Lu₂PN₂ [I4/mmm] | r²SCAN | electronic DOS in a window of about ±0.2 eV centered on the Fermi energy 0.370 states/eV per atom
V₂TiHfN₄ [Pmm2] | AM05 | electronic DOS in a window of about ±0.2 eV centered on the Fermi energy 0.619 states/eV per atom
YCa₂O₃ [P3̄m1] | HSE | electronic DOS in a window of about ±0.2 eV centered on the Fermi energy 0.155 states/eV per atom | modulus of rigidity (Hill average) 87.94 GPa | aggregate Young's modulus Y (VRH) 215.2 GPa | elastic modulus C11 243.1 GPa | elastic modulus C12 69.29 GPa | elastic modulus C13 75.21 GPa
ZrY₂O₃ [P3̄m1] | optB86b-vdW | electronic DOS in a window of about ±0.2 eV centered on the Fermi energy 0.408 states/eV per atom
SnZnTi₆ [P4/mmm], (001) in-plane biaxial strain of +1.5% | r²SCAN | electronic DOS in a window of about ±0.2 eV centered on the Fermi energy 1.090 states/eV per atom | strain energy 3.560 meV per atom | mean in-plane stress σ∥ (positive = tensile) 2.368 GPa
CoLu [Cmcm] | SCAN (remark: doubtful: the average over energy may be far from the value at the Fermi level itself, and can even change the other way) | electronic DOS in a window of about ±0.2 eV centered on the Fermi energy 0.892 states/eV per atom
Al₅Ni₂Ru₃ [P2/m] | GGA-PBEsol | electronic DOS in a window of about ±0.2 eV centered on the Fermi energy 0.227 states/eV per atom
Ni₄VHf₃ [P4/mmm] | r²SCAN | electronic DOS in a window of about ±0.2 eV centered on the Fermi energy 0.794 states/eV per atom | spin polarization near the Fermi level -0.74 % | maximum site-projected spin moment 1.695 μ_B
Al₄SrBaGe₄ [Cmmm], under +4.5% shear between [100] and [001] | MS1 | electronic DOS in a window of about ±0.2 eV centered on the Fermi energy 0.191 states/eV per atom
ZrBaAs₂ [P6₃/mmc], under biaxial strain of +1% in the (101̄0) plane, other dimensions fixed | GGA-PBEsol | electronic DOS in a window of about ±0.2 eV centered on the Fermi energy 0.209 states/eV per atom | strain energy 2.432 meV per atom | mean in-plane stress σ∥ (positive = tensile) 1.595 GPa
Au3Cu [Pmmn] | HISS | electronic DOS in a window of about ±0.2 eV centered on the Fermi energy 0.237 states/eV per atom
Na2Sc2As2O [I4/mmm] | r²SCAN | electronic DOS in a window of about ±0.2 eV centered on the Fermi energy 0.066 states/eV per atom
CuPd₂Hf [P4/mmm] | BEEF-vdW | electronic DOS in a window of about ±0.2 eV centered on the Fermi energy 0.336 states/eV per atom | Fermi velocity averaged over the Fermi surface 6.118 10⁵ m/s | ΔE relative to I4/mmm 58.39 meV per atom
AgCu2Ga5 [Cm], on the lattice of AgCu2Al5 | r²SCAN | electronic DOS in a window of about ±0.2 eV centered on the Fermi energy 0.289 states/eV per atom
GaLi₃ [Fm3̄m] | LAK | electronic DOS in a window of about ±0.2 eV centered on the Fermi energy 0.364 states/eV per atom | Fermi velocity averaged over the Fermi surface 8.848 10⁵ m/s
Cd3N2 [P-3m1] | r2SCAN+D3(BJ)-ATM | electronic DOS in a window of about ±0.2 eV centered on the Fermi energy 0.085 states/eV per atom
ReV₂S₃Se₃ [Cm], keeping the Mo₂ReS₃Se₃ lattice | rVV10 | electronic DOS in a window of about ±0.2 eV centered on the Fermi energy 0.275 states/eV per atom | spin polarization near the Fermi level -44.51 % | maximum site-projected spin moment 0.522 μ_B
Pd₃Sb₄ [C2/m], at 7.5 gigapascals | DFT-LDA | electronic DOS in a window of about ±0.2 eV centered on the Fermi energy 0.410 states/eV per atom
InHf₂Te₄ [P2/m], under uniaxial strain of +2% in the [010] direction | r²SCAN | electronic DOS in a window of about ±0.2 eV centered on the Fermi energy 0.407 states/eV per atom | strain energy 2.644 meV per atom | uniaxial stress (+ tensile, − compressive) 1.188 GPa
AgPd₂La₂ [Cmmm], under biaxial strain of -3% in the (001) plane, other dimensions fixed | vdW-DF-cx | electronic DOS in a window of about ±0.2 eV centered on the Fermi energy 0.683 states/eV per atom
CrPt5 [P4/mmm], -1% biaxial strain in the (001) plane | GGA-PBEsol | electronic DOS in a window of about ±0.2 eV centered on the Fermi energy 1.201 states/eV per atom | spin polarization near the Fermi level 2.87 % | maximum site-projected spin moment 0.309 μ_B | strain energy 3.689 meV per atom | mean in-plane stress σ∥ (positive = tensile) -4.426 GPa
In₃Pt [I4/mmm] | BLYP | electronic DOS in a window of about ±0.2 eV centered on the Fermi energy 0.468 states/eV per atom | Fermi velocity averaged over the Fermi surface 8.022 10⁵ m/s
Al₄Pt₃IrSr₂ [P4̄m2] | vdW-DF-C09 | electronic DOS in a window of about ±0.2 eV centered on the Fermi energy 0.428 states/eV per atom
MnCo3 [P63/mmc], +1% biaxial strain in the (0001) plane | r2SCAN-L | electronic DOS in a window of about ±0.2 eV centered on the Fermi energy 1.246 states/eV per atom | spin polarization near the Fermi level 62.28 % | maximum site-projected spin moment 1.824 μ_B [lab value: unstrained Co0.75Mn0.25 (alloy, Fm-3m): ordered moment = 0.6 μB (for Co, average moment)]
TaZrLu₂N₄ [P2/m] | TASK | electronic DOS in a window of about ±0.2 eV centered on the Fermi energy 0.265 states/eV per atom
HgSiSe [P3m1], at 2 gigapascals | MS-PBEl | electronic DOS in a window of about ±0.2 eV centered on the Fermi energy 0.288 states/eV per atom | Fermi velocity averaged over the Fermi surface 8.156 10⁵ m/s
PdFe₇ [I4/mmm], keeping the Fe₇Ni lattice | GGA-PBEsol | electronic DOS in a window of about ±0.2 eV centered on the Fermi energy 1.115 states/eV per atom | spin polarization near the Fermi level 0.59 % | maximum site-projected spin moment 2.427 μ_B | magnetocrystalline anisotropy energy E_MCA (positive favors an easy axis) -0.008 meV per atom | MCA energy density (+ easy axis, − easy plane) -0.111 MJ/m³ | orbital magnetic moment of the most magnetic element 0.043 μ_B
CuCo [Pmma], at 20 gigapascals | DFT-LDA | electronic DOS in a window of about ±0.2 eV centered on the Fermi energy 0.989 states/eV per atom | Fermi velocity averaged over the Fermi surface 2.555 10⁵ m/s | spin polarization near the Fermi level -59.99 % | maximum site-projected spin moment 1.410 μ_B
SnInAg [C2/m], uniaxial ε_[001] = +2%, ε⊥ = 0 | DFT-LDA | electronic DOS in a window of about ±0.2 eV centered on the Fermi energy 0.473 states/eV per atom
V₂SnS₅Te [P3m1], keeping the SnMo₂S₅Te lattice | rMS-RPBEl | electronic DOS in a window of about ±0.2 eV centered on the Fermi energy 0.121 states/eV per atom | spin polarization near the Fermi level 57.50 % | maximum site-projected spin moment 1.197 μ_B
CaCdAl4Ge2 [R-3m] | GGA-PBEsol | electronic DOS in a window of about ±0.2 eV centered on the Fermi energy 0.220 states/eV per atom
AgBi [Cmcm] | r²SCAN | electronic DOS in a window of about ±0.2 eV centered on the Fermi energy 0.438 states/eV per atom | Fermi velocity averaged over the Fermi surface 9.749 10⁵ m/s